Calculated properties

Within r²SCAN, LaAu₃ [P6₃/mmc] (remark: with spin-orbit coupling) is found to have an energy above competing phases of 53 meV/atom.
RbYCdS₃ [Cmcm] was studied in r²SCAN+rVV10, where its bulk modulus equals 31 GPa.
Ti4Cu2In5 [P2/m] was studied in r²SCAN, where its bulk modulus equals 100 GPa.
a HfZr₂Rh₃(114) slab [Immm] was studied in r²SCAN+rVV10, where its surface energy equals 2.26 J/m².
C₂H₂N₆ [P2₁/c] was studied in r²SCAN+rVV10, where its energy of formation equals 0.28 eV per atom.
LiSnP [P63mc] was studied in r²SCAN+rVV10, where its density equals 3.93 g/cm³ and its cohesive energy equals 3.23 eV/atom.
Within r²SCAN+U, K2NiF4-type distrontium titanate is found to have a volume of 13.6 Å³ per atom. Experimentally, Sr2TiO4 (I4/mmm) has a volume of 13.58 Å³/atom (diffraction).
Within r²SCAN, a MoNi₄(121) slab [I4/m] (spin polarisation off) is found to have a surface energy of 2.50 J/m².
a Nb₃Ge₂(211) slab [P4/mbm] was studied in the study of adsorption in HSE06 (starting from r²SCAN's structures), where its adsorption energy of H by HSE06 equals -1.21 eV, its adsorption energy of N by HSE06 equals -2.24 eV and its adsorption energy of H less that of N by HSE06 equals 1.04 eV.
Within r²SCAN+rVV10, a Ti₃N₂(103) slab [Immm] is found to have a work function of 3.31 eV.
Within r²SCAN, the (111) surface of NiIr3 [I4/mmm] is found to have a work function of 5.05 eV.
Within r²SCAN+rVV10, CdIn₄P₄Se [R3m] is found to have an energy of formation of -0.41 eV per atom.
ZnPtO₃ [R-3] was studied in r²SCAN, where its shear modulus equals 41 GPa and its Young's modulus equals 116 GPa.
Within r²SCAN, Fe₂Ni₈Ge [C2/m] is found to have a density of 8.98 g/cm³, an energy above competing phases of 60 meV/atom, a cohesive energy of 4.69 eV/atom and a states at Fermi level of 0.70 per eV per atom.
Zr₃Rh₇Si₄ [C2/m] was studied in r²SCAN, where its net moment equals 0.00 μB per atom.
Within r²SCAN+rVV10, V3O7(OH) [P21/m] is found to have an exfoliation energy of 23.79 meV/Å².
SrSb₂ [C2/m] was studied in r²SCAN, where its energy of formation equals -0.71 eV per atom.
Within PBEsol against the same mixture relaxed again, Mg3Hg2Se5 [I-4m2] (compare: mixture) is found to have an energy in PBEsol above the mixture of its competing phases of 31 meV per atom.
Gd₃LuMo₆O₂₄ [P1] was studied in r²SCAN, where its energy of formation equals -2.70 eV per atom.
Within r²SCAN, a Zn₈InTi₇F₄₈(01-12) slab [R-3] is found to have a surface energy of 0.34 J/m².
a C49 hafnium digermanide(010) slab was studied in the study of adsorption in HSE06 (starting from r²SCAN's structures), where its adsorption energy of S by HSE06 equals -1.16 eV.
a Ni₃Ge₄(001) slab [C2/m] (spin polarisation off) was studied in r²SCAN, where its work function equals 4.53 eV.
In24SbAs7O56 [C2] was studied in r²SCAN, where its net moment equals 0.00 μB per atom.
Mn₃Pd₅ [Cmmm] was studied in r²SCAN, where its volume equals 14.9 Å³ per atom.